Ga3InBa2O8 (R-3m, #166) by PBEsol => average electron effective mass 0.28 mₑ
TaNb2Fe8Al (P3m1) by r²SCAN => unit cell dimension a 4.843 Å, cell parameter along the c axis 7.866 Å
AlSc6N7 (C2/m, #12) by PBEsol (remark: doubtful: the gap is so narrow that the bands may be crossed or inverted) => calculated E_gap 0.1 eV
YCr4Cu3O12 (Im-3), neutral Cr vacancy, 40-atom cell, from the pure elements by PBEsol => defect formation enthalpy ΔH_f 5.7 eV
LaRhPdGa2 (P4/nmm) by PBEsol => elastic stiffness constant C33 159.8 GPa, elastic stiffness constant C44 32.11 GPa, polycrystalline Poisson's ratio ν (Hill average) 0.378, longitudinal sound velocity v_l (polycrystalline) 4.323 km/s, transverse elastic wave velocity in the polycrystal 1.917 km/s, θ_D from the mean sound velocity 242.5 K
GaPtCoSc (F-43m, #216) by PBEsol => magnetization M 0.3 μ_B/atom
Ni2Co2GeSi3 (Pm, #6), neutral vacancy on the silicon sublattice (V_Si) (next to 4 Co, 2 Ni and 2 Si), 32-atom cell, chemical potentials of the pure elements by PET-OMat-S (machine-learned potential) => defect formation enthalpy ΔH_f 2.8 eV
Ni5Sc4Sr (P4/mmm, #123) by HSE06 => density of states within about 0.2 eV of the Fermi energy 0.480 states/eV per atom
Zn2NiPd3(010) (Cmmm, #65), 19.0 Å thick by r²SCAN (remark: doubtful) => spin polarization near the Fermi level -41.60 %
chromium sulfide chloride (Pmmn, #59) by r²SCAN+rVV10 => maximum spin magnetic moment on a single atom 2.885 μB
PtCuCaGe2(100) (I-4m2, #119), 4.2 Å thick by r²SCAN+SOC => work function Φ 3.8 eV
Pd4RhTi5(101) (P4/mmm, #123), 8.4 Å thick by rVV10 => work function Φ 4.2 eV
PdY5Te4(110) (I4/m, #87), 13.4 Å thick by TASK => density of states within about 0.2 eV of the Fermi energy 0.580 states/eV per atom
CrCu2S4 (I-42m, #121), ultrathin sheet, 2L by HSE06+BSE => electron–hole binding energy of the lowest direct excitonic state 0.623 eV, excitation energy of the lowest-lying bright excitonic state 1.379 eV
Ba2ScPd4Sb3 (P-4m2), neutral Pd vacancy (site 2 of 3), 30-atom cell by r²SCAN => average outward displacement of the defect's nearest neighbors 0.012 Å, maximum atomic displacement in the host lattice 0.088 Å
MnFeAl (I4mm), (110) surface, 9.4 Å film by PBEsol (remark: doubtful) => work function Φ 4.8 eV
stannite CdAg2GeSe4 (I-42m, #121), substitutional mercury impurity at the silver site (Hg_Ag), 1-in-8 replacement by SCAN+rVV10 (remark: doubtful: it includes the strain energy of another functional's geometry) => ΔE_sub 0.6 eV
BiAg2Pd5 (C2/m, #12), neutral silver antisite on the palladium site (Ag_Pd) (next to 4 Ag, 2 Bi and 6 Pd), simulation box of 32 atoms by HSE06 => density of states within about 0.4 eV of the Fermi energy 0.309 states/eV per atom
Al6Ni3PtCo2, (100)-oriented slab, film thickness ca. 12 Å, Miller indices {102} in the underlying tetragonal lattice, Ir substitution at the outermost Co positions by PBEsol => work function Φ 4.8 eV
Ga3Co4Fe (R-3m, #166) by PBEsol => density of states within about 0.4 eV of the Fermi energy 0.581 states/eV per atom, spin polarization near the Fermi level 3.58 %, maximum spin magnetic moment on a single atom 2.768 μB
Al3PtFe2(101) (P4/mmm, #123), 11.0 Å thick by LDA => work function Φ 3.9 eV
dicobalt boride (I4/mcm, #140) by PBEsol => density of states within about 0.4 eV of the Fermi energy 1.061 states/eV per atom, spin polarization near the Fermi level -47.30 %, maximum spin magnetic moment on a single atom 0.950 μB [measured: ordered moment 0.8 μB (tetragonal CuAl2-type, for Co)]
Sn4S4Se3Te (Pm, #6) by r²SCAN => density of states within about 0.4 eV of the Fermi energy 0.082 states/eV per atom
OsLaRb2O6(110) (Fm-3m, #225), 6.0 Å thick by optB88-vdW => density of states within about 0.2 eV of the Fermi energy 0.450 states/eV per atom
VMoF6 (R-3) by PET-OMat-S (machine-learned potential) => elastic stiffness constant C44 34.38 GPa, polycrystalline Poisson's ratio ν (Hill average) 0.022, longitudinal sound velocity v_l (polycrystalline) 3.325 km/s, transverse elastic wave velocity in the polycrystal 2.324 km/s, θ_D from the mean sound velocity 306.8 K
Ni2AgAl3 (P3m1), (11-20) surface, 6.9 Å film by LDA => work function Φ 4.4 eV
CuY3GeSe7 (P6_3, #173) by HSE06 => calculated largest energy gap near the Fermi level 2.097 eV, calculated electronic gap between occupied and empty levels 2.097 eV
Ba2TiMnSe6 (P-3m1), (10-10) surface, 12.0 Å film by PBEsol (remark: not the ground state) => work function Φ 4.1 eV
EuCsF3 (Pm-3m, #221) by PBEsol => density of states within about 0.4 eV of the Fermi energy 1.583 states/eV per atom, spin polarization near the Fermi level 97.86 %, maximum spin magnetic moment on a single atom 6.721 μB
Ga2In3Te5 (C2/m, #12) by PBEsol => density of states within about 0.4 eV of the Fermi energy 0.419 states/eV per atom
Nb2Pd4InGa (Pmmm) by SOGGA => density of states within about 0.4 eV of the Fermi energy 0.661 states/eV per atom
MnCrV2(110) (Fm-3m, #225), 6.1 Å thick by LDA => calculated E_gap 0.0 eV